DFT results

formula; symmetry; case; functional; remark; result; observed
tetragonal HfCr4Zn3; P4/mmm; in the unit cell of HfCr4Al3; PET-OMat-S (machine-learned potential); -; "shear modulus (VRH average) 57.45 GPa; E_VRH 147.4 GPa; c11 159.4 GPa; c12 98.58 GPa; c13 87.04 GPa; c33 154.9 GPa"; -
tetragonal HfNi2Si2; I4/mmm; [100] axis strained uniaxially by -0.75%; LAK; -; D(E) averaged from about 0.2 eV below to about 0.2 eV above E_F 0.505 states/eV per atom; -
Hg3Zn5S6Se2; P3m1; +1.6% biaxial strain in the (0001) plane, other dimensions held; MACE-MPA-0 (machine-learned potential); -; "ΔE vs. the undeformed cell 4.170 meV/atom; average in-plane stress (tensile positive) 1.717 GPa"; -
tetragonal CaCo2As2; I4/mmm; -; HSE06; -; enthalpy of formation -0.53 eV atom⁻¹; -
orthorhombic FeMnNi3; Cmcm; under an applied pressure of 2.5 GPa; PBEsol+DMFT; -; "maximum dynamically screened moment of a d shell in the paramagnetic state 3.496 μB; highest instantaneous on-site magnetic moment of the d electrons 3.663 μB"; -
orthorhombic IrGe; Pnma; -; r²SCAN; -; D(E) averaged from about 0.2 eV below to about 0.2 eV above E_F 0.517 states/eV per atom; -
tetragonal RuPtAg2Al4; P4mm; -; HSE06; -; enthalpy of formation -0.56 eV atom⁻¹; -
trigonal SrCa3Cu4; P3m1; [1-100] axis strained uniaxially by -2%; PET-OMAD-S (machine-learned potential); -; mean atomic volume 26.6 Å³/atom; -
rhombohedral La2ScAlO6; R-3; -; SevenNet-0 (machine-learned potential); -; enthalpy of formation -3.44 eV atom⁻¹; -
orthorhombic Sn4S3Se; Amm2; under an applied pressure of 1.5 GPa; evGW0@r2SCAN; -; calculated band gap E_g 0.39 eV; SnS0.75Se0.25 (alloy, orthorhombic, Pnma): smallest direct gap = 1.2 eV (film, UV-Vis transmission)
trigonal Ga2AlN3; P3m1; (0001)-plane biaxial strain: -1%; evGW0@r2SCAN; -; calculated band gap E_g 4.26 eV; Ga2AlN3 (alloy, P63mc): band gap = 4.09 eV (film, photoluminescence peak)
tetragonal TaRu2Al2Ge; I4/mmm; -; HISS+SOC; -; mean atomic volume 14.0 Å³/atom; -
CdZn3Se3Te; R3m; -; HSE06; -; calculated band gap E_g 1.57 eV; -
hexagonal La12CoAuIn4; P-62m; -; PET-OMat-S (machine-learned potential); -; lowest optical phonon frequency at Γ (imaginary shown as negative) -32.53 cm^-1; -
tetragonal AlTi4W5; P4/mmm; -; r²SCAN; -; bulk elastic modulus 199 GPa; -
Mg6S5Te; C2; -; PET-OMat-S+D3(BJ) (machine-learned potential); -; lowest optical phonon frequency at Γ (imaginary shown as negative) 71.83 cm^-1; -
orthorhombic Mg14Si5O24; Pbam; -; rigid-ion Morse (force field); -; mean atomic volume 10.0 Å³/atom; volume = 9.72 Å³/atom (diffraction)
monoclinic RbK2Ag3C6; C2/m; -; HSE06; -; "calculated direct band gap 3.752 eV; directional harmonic mean hole mass ⟨1/m_h*⟩⁻¹ 1.047 m₀"; -
trigonal Mo5W4; P-3m1; -; OFR2; -; D(E) averaged from about 0.2 eV below to about 0.2 eV above E_F 0.517 states/eV per atom; -
tetragonal NbCo2Ag; P4/mmm; P4/mmm atomic arrangement with 67% mixed pairs; PET-OMat-S (machine-learned potential); -; total energy with respect to the Fm-3m-ordered phase 11.28 meV/atom; -
orthorhombic Mn13Fe3; Amm2; -; GGA-PBEsol; doubtful; "a 7.006 angstrom; lattice parameter b 6.870 angstrom; lattice constant c 7.008 angstrom; mass per unit volume 8.682 g/cm³; mean nearest-neighbour distance 2.435 angstrom; shortest bond length from Mn to its first coordination sphere 2.432 angstrom"; -
orthorhombic MnCu2B4; Immm; -; GGA-PBEsol; -; bulk elastic modulus 209 GPa; -
C10H4Cl4N2O2; C2/c; -; r2SCAN+D3(BJ); -; mean atomic volume 13.3 Å³/atom; volume = 13.57 Å³/atom (173 K, diffraction)
low-temperature monoclinic BaBiO3; P21/c; -; MACE-MPA-0 (machine-learned potential); -; energy per atom referenced to the C2/m structure -1.09 meV/atom; -
monoclinic Co4Ge; C2/c; -; r²SCAN; -; "D(E) averaged from about 0.2 eV below to about 0.2 eV above E_F 0.618 states/eV per atom; DOS spin polarization near E_F -49.77 %; max. atomic spin moment m_s 1.822 μB"; -
monoclinic Mg4HgS2Te3; Cm; in the unit cell of Cd4HgS2Te3; r²SCAN; -; effective mass of electrons 0.23 m₀; -
monoclinic InAl3N3As; Cm; in the unit cell of InAl3N3P; WC; -; D(E) averaged from about 0.2 eV below to about 0.2 eV above E_F 0.138 states/eV per atom; -
orthorhombic Al4N2AsSb; Pmm2; (100)-plane biaxial strain: +2%; r2SCAN+SOC; -; calculated band gap E_g 0.00 eV; -
face-centered cubic ruthenium; -; (111)-plane biaxial strain: +0.5%; LDA; -; mean atomic volume 13.3 Å³/atom; unstrained Ru (P63/mmc): volume = 13.55 Å³/atom (diffraction)
hexagonal HfZrB4; P6/mmm; (10-10)-plane biaxial strain: -1%; OFR2; -; "D(E) averaged from about 0.2 eV below to about 0.2 eV above E_F 0.102 states/eV per atom; ΔE vs. the undeformed cell 4.117 meV/atom; average in-plane stress (tensile positive) -6.343 GPa"; -
monoclinic CoCu2Sn4; C2/m; -; r²SCAN; -; bulk elastic modulus 95 GPa; -
trigonal zinc hexafluorozirconate (ZnZrF6); P-31c; -; OFR2; -; enthalpy of formation -3.17 eV atom⁻¹; -